Simulation summary

crystal & symmetry & case & method & remark & result & lab value \\
\hline
orthorhombic Co3Fe4Ni & Pmm2 & biaxial ε∥ = -1%, (010) plane & DFT-PBE & - & density of states within about 0.2 eV of the Fermi energy 0.976 states/eV per atom; near-EF spin polarization -54.75 %; largest atomic spin magnetic moment 2.546 Bohr magnetons & - \\
tetragonal HfO6Pb2Ru & I4mm & - & DFT-PBE & - & density of states within about 0.2 eV of the Fermi energy 0.286 states/eV per atom; near-EF spin polarization -94.02 %; largest atomic spin magnetic moment 1.042 Bohr magnetons & - \\
hexagonal AsBrMo & P-6m2 & at the lattice parameters of MoPBr & rVV10 & - & density of states within about 0.2 eV of the Fermi energy 0.959 states/eV per atom & - \\
hexagonal NV & P-62m & - & DFT-PBE & - & density of states within about 0.2 eV of the Fermi energy 0.276 states/eV per atom & - \\
monoclinic Mo3NbTa & Cm & - & PW91 & - & density of states within about 0.2 eV of the Fermi energy 0.542 states/eV per atom & - \\
MoW3 & P2/m & - & DFT-PBE & - & density of states within about 0.2 eV of the Fermi energy 0.485 states/eV per atom; mean carrier speed at the Fermi energy 7.273 10⁵ m/s & - \\
trigonal MoS3SeV & P3m1 & - & DFT (LDA) & - & density of states within about 0.2 eV of the Fermi energy 0.541 states/eV per atom; largest atomic spin magnetic moment 0.003 Bohr magnetons; near-EF spin polarization -15.95 % & - \\
rhombohedral Hg3Pt2Sn & R3m & - & DFT (LDA) & - & density of states within about 0.2 eV of the Fermi energy 0.457 states/eV per atom & - \\
rhombohedral CrO3V & R3c & - & DFT-r2SCAN & - & density of states within about 0.2 eV of the Fermi energy 0.276 states/eV per atom; near-EF spin polarization -100 %; largest atomic spin magnetic moment 2.283 Bohr magnetons & - \\
rock-salt TaC & Fm-3m & - & r²SCAN+SOC & - & density of states within about 0.2 eV of the Fermi energy 0.303 states/eV per atom; mean carrier speed at the Fermi energy 9.938 10⁵ m/s & - \\
orthorhombic BFe & Pnma & - & DFT-PBEsol & - & density of states within about 0.2 eV of the Fermi energy 0.793 states/eV per atom; near-EF spin polarization -76.73 %; largest atomic spin magnetic moment 1.165 Bohr magnetons & ordered moment 1.1 μB (for Fe, 4 K, magnetisation) \\
tetragonal Ge2PbSi & P-4m2 & -1.2% axial strain in the [100] direction & DFT-r2SCAN & doubtful & density of states within about 0.2 eV of the Fermi energy 0.063 states/eV per atom & - \\
hexagonal N2SiZn & P-6m2 & at the lattice parameters of ZnGeN2 & r²SCAN+rVV10 & - & density of states within about 0.2 eV of the Fermi energy 0.386 states/eV per atom & - \\
Pt4Si3Ge & Pm & +3% biaxial strain in the (001) plane & DFT-r2SCAN & - & density of states within about 0.2 eV of the Fermi energy 0.246 states/eV per atom; strain energy Es 20.83 meV per atom; average in-plane stress (tensile positive) 6.771 GPa & - \\
Ni2OSBr2 & Pmm2 & - & optB88-vdW & - & density of states within about 0.2 eV of the Fermi energy 0.495 states/eV per atom; near-EF spin polarization 15.49 %; largest atomic spin magnetic moment 0.348 Bohr magnetons & - \\
Na2NiCoAs2 & P-4m2 & -2.25% biaxial strain in the (110) plane & WC & - & density of states within about 0.2 eV of the Fermi energy 0.684 states/eV per atom; near-EF spin polarization -3.51 %; largest atomic spin magnetic moment 1.125 Bohr magnetons & - \\